Cs2KRhCl6 [Fm-3m] / PET-OMat-S (machine-learned potential) / formation enthalpy: -1.65 eV per atom
Hf7AlC2N2 [Pmm2], +3% biaxial strain in the (001) plane / PET-OMAD-S (machine-learned potential) / mean atomic volume: 15.7 A^3/atom
C1 Si6 Sn3 [Imm2], -0.5% biaxial strain in the (001) plane / WC (remark: doubtful: the k-mesh, or the interpolation on it, may be too coarse) / DOS within ~0.2 eV of EF: 0.131 states/eV per atom
Be2Zn3S5 [R3m] / PBEsol / electron effective mass m*: 0.42 m0
C10H10O4S2 [P-1] / PBEsol / computed direct gap Eg,dir: 2.924 eV
V2AlC MAX phase [P63/mmc], +2.25% biaxial strain in the (10-10) plane, other dimensions held / PBEsol / DOS within ~0.2 eV of EF: 0.592 states/eV per atom / strain energy Es: 15.43 meV/atom / avg. in-plane stress (+ = tension): 9.153 GPa
Au3 Ta2 [I4/mmm] / r2SCAN-L / DOS within ~0.2 eV of EF: 0.595 states/eV per atom
monoclinic Sc2O3 / rigid-ion Morse (force field) / mean atomic volume: 11.6 A^3/atom [experiment: Sc2O3 (Ia-3): volume 11.89 Å³/atom (296 K, diffraction)]
ordered Nb0.5Ta1.5C [C2/m], +3% biaxial strain in the (001) plane / MACE-MPA-0 (machine-learned potential) / strain energy Es: 35.45 meV/atom / avg. in-plane stress (+ = tension): 12.56 GPa
RbVN2 [Fd-3m] / PET-MAD-S 1.6 (machine-learned potential) (remark: without LO-TO splitting) / top zone-centre optical mode: 1042 cm^-1
cubic perovskite BaBiO3, at 16 GPa / LDA / reflectance at 589 nm: 0.930 % / real refractive index (589 nm): 1.196 / extinction coefficient k at 589 nm: 0.081 / real refractive index (193 nm): 2.347 / extinction coefficient k at 193 nm: 0.977
Al3 As1 Ga4 P6 [R3m] / PBEsol / mean atomic volume: 20.6 A^3/atom
Fe2 O3 Tl1 [Cmcm] / PBEsol / formation enthalpy: -0.85 eV per atom
ordered PuIn0.5Ga0.5 [P4/mmm] / LDA / formation enthalpy: -0.34 eV per atom
Co2 Si6 Ti1 [P-3m1], -3% biaxial strain in the (11-20) plane, other dimensions held / r²SCAN (remark: doubtful) / strain energy Es: 32.25 meV/atom
C2 Si1 Ta1 [Pmm2] / r²SCAN / mean atomic volume: 11.6 A^3/atom
Cs2RuF6 [Fm-3m] / mBEEF / maximum site-projected spin moment: 1.569 Bohr magnetons
ordered AgCd0.5Zn1.5GaS4 [P1], -3% uniaxial strain along [010] / SevenNet-0 (machine-learned potential) / mean atomic volume: 21.7 A^3/atom
C30H20OTe [P-1] / r2SCAN+D3(BJ) / formation enthalpy: -0.01 eV per atom
Cr1 Fe3 Li4 O8 [P2/m], -2.4% biaxial strain in the (001) plane / PBEsol / net magnetic moment μ: 0.37 μ_B/atom
Ba2 Mo2 N1 O5 [P4/mmm] / HSE06 / computed band gap Eg: 0.00 eV
Br4 Li2 Mg1 [Cmmm] / PBEsol / mean atomic volume: 23.0 A^3/atom
Ba3 Pb2 Sn2 Zn2 [Cm] / r2SCAN+SOC / DOS within ~0.2 eV of EF: 0.245 states/eV per atom
C4H10Cl2N10Zn [C2/c], at 4 GPa / HSE06 / computed direct gap Eg,dir: 5.748 eV